Computed values

| formula | space group | functional | V/N [Å^3/atom] | measured |
|---|---|---|---|---|
| orthorhombic CuAgIr4 | Amm2 | PBEsol | 14.1 | - |
| Ti2VMoSe8 | Pmm2 | r2SCAN+rVV10 | 21.4 | - |
| tetragonal MoHgO4 | I41/a | r2SCAN+rVV10 | 12.8 | MoHgO4 (C2/c): volume = 13.58 Å³/atom (diffraction) |
| trigonal CuNi2Ti3 | P-3m1 | r2SCAN | 13.7 | - |